compound, space group, system, theory, result, experiment
V2NiB, "I-4, tetragonal", -, DFT (PBE), largest atomic spin magnetic moment 0.010 μ_B, -
InBN2, P-6m2, -, DFT (LDA), atomic volume 14 Å^3/atom, -
ReMn5Pt2, P4/mmm, +3% biaxial strain in the (001) plane, DFT (PBE), atomic volume 14 Å^3/atom, -
KNbO3, Pm-3m, -2.25% biaxial strain in the (110) plane, DFT (PBEsol), atomic volume 12 Å^3/atom, unstrained KNbO3 (P4mm): volume 12.98 Å³/atom (diffraction)